Computed values

According to r²SCAN+SOC, HfZr2N (C2) (+1% uniaxial strain along [100]) has a DOS near EF (about ±0.2 eV) of 0.456 states/eV per atom, a strain energy Es of 1.021 meV per atom and a longitudinal stress in uniaxial tension (+) or compression (−) of 1.786 GPa.

According to r²SCAN+rVV10, 1T-HfS2 (P-3m1) (+3.6% uniaxial strain along [1-100]) has a strain energy Es of 12.45 meV per atom and a longitudinal stress in uniaxial tension (+) or compression (−) of 4.979 GPa.

According to GGA-PBEsol, Pb2AlTaO6 (Fm-3m) has a hole conductivity effective mass (directional harmonic mean) of 0.430 mₑ, a polycrystalline shear modulus in the Voigt-Reuss-Hill approximation of 97.76 GPa, a Hill Young's modulus EH of 250.1 GPa, a stiffness matrix element C11 of 297.8 GPa and a stiffness matrix element C12 of 133.9 GPa.

According to vdW-DF2, ScGaAl2N4 (Pmm2) (+4.5% biaxial strain in the (001) plane) has a cell volume per atom of 12.8 Å^3/atom.

Experimentally, LiO2Cl (P42/ncm) has a volume of 14.35 Å³/atom (293 K, diffraction). At the rev-vdW-DF2 level, LiO2Cl (Cmcm) shows a cell volume per atom of 14.2 Å^3/atom.

At the HSE level, CuAg2Al (I4/mmm) (remark: doubtful: it relaxed to a cell whose proportions differ from the given one's by over 8%) shows a heat of formation of -0.05 eV atom⁻¹.

According to r²SCAN, Cd2HgSeTe2 (Cm) (+1.12% shear strain between [001] and [010]) has a softest optical mode frequency at q = 0 (negative if unstable) of 25.38 cm^-1.

At the r²SCAN+D3(BJ) level, SiSe2F5 (C2/m) shows a cell volume per atom of 15.6 Å^3/atom.

At the r²SCAN+rVV10 level, HfTi4S10 (C2/m) shows a computed smallest direct gap of 0.423 eV.

According to MS-B86bl, Ba2As (I4/mmm) (-1.5% biaxial strain in the (100) plane) has a DOS near EF (about ±0.2 eV) of 0.547 states/eV per atom.

When Ti3Al (P63/mmc) is measured, the formation enthalpy is -96 kJ/mol. At the r²SCAN level, trititanium aluminide (Ti3Al) (I4/mmm) shows a heat of formation of -0.28 eV atom⁻¹.

According to GGA-PBEsol, RbCsIn2Se4 (P-6m2) (remark: doubtful) has a static εr of 14.5.

At the MACE-MPA-0 (machine-learned potential) level, KNbS3 (R-3) shows a softest optical mode frequency at q = 0 (negative if unstable) of 40.40 cm^-1.

At the SCAN level, NaCaTeI (R3m) (remark: doubtful: it includes the strain energy of another functional's geometry) shows a heat of formation of -1.64 eV atom⁻¹.

When unstrained Mg (P63/mmc) is measured, the volume is 23.24 Å³/atom (diffraction). According to AM05, hcp Mg (P63/mmc) (-2.4% uniaxial strain along [11-20]) has a cell volume per atom of 22.4 Å^3/atom.

At the PET-OMAD-S (machine-learned potential) level, GaAlP2 (R3m) shows a cell volume per atom of 20.3 Å^3/atom.

According to GGA-PBEsol, MgHg3SeTe3 (R3m) has a cell volume per atom of 32.6 Å^3/atom.

According to LDA, Ca2HfVN4 (P2/m) (on the lattice of Ca2HfTaN4) (remark: doubtful: the cells may be in different spin or electronic states, so their differences needn't come from the stated change) has a DOS near EF (about ±0.2 eV) of 0.449 states/eV per atom.

At the PBEsol+DMFT level, Ta2ZrV2N5 (P3m1) (on the lattice of Ta2NbV2N5) shows a largest paramagnetic-state d-shell local moment at long times of 0.082 μ_B, a highest instantaneous on-site magnetic moment of the d electrons of 1.679 μ_B and an effective mass enhancement of 1.068.

According to r²SCAN, SrSbAs (P3m1) has a cell volume per atom of 30.2 Å^3/atom.

At the r²SCAN level, TlInS (Cmcm) (-0.8% biaxial strain in the (001) plane) shows a cell volume per atom of 28.1 Å^3/atom.

According to DD-r²SCANH, Y2H2Se3S (Pm) has a computed band gap of 3.41 eV.

At the r²SCAN level, CdHg3Te4 (I-42m) shows a stiffness matrix element C44 of 19.92 GPa, a Hill-averaged Poisson ratio of 0.346, an aggregate compressional wave velocity VP of 2.856 km/s, a polycrystalline transverse sound velocity of 1.385 km/s and a Debye temperature from elastic constants of 141.0 K.

Experimentally, unstrained Sb2S3 (Pnma) has a density of 4.65 g/cm³ (288 K). According to r²SCAN+D3(BJ), antimony sulfide (Sb2S3) (P21/c) (+1.6% biaxial strain in the (010) plane) has a cell length a of 4.320 Å, a unit-cell parameter b of 9.737 Å, a lattice parameter c of 13.37 Å, a ρ_calc of 4.228 g/cm3, a mean nearest-neighbor separation of 2.468 Å and a shortest Sb–neighbor distance in the first coordination shell of 2.438 Å.